Computed values

monoclinic manganese thiophosphate (MnPS₃) (C2/m, #12) | rVV10 (remark: not the ground state) | cell parameter a 6.101 Å | unit cell dimension b 10.56 Å | unit-cell parameter c 6.771 Å | density 2.904 g/cm³ | avg. NN distance rNN 2.172 Å | lattice angle β of the conventional cell 107.4 °; vs measured: a = 6.077, b = 10.55, c = 6.805 Å (monoclinic layered, powder XRD, on the paper's own axes)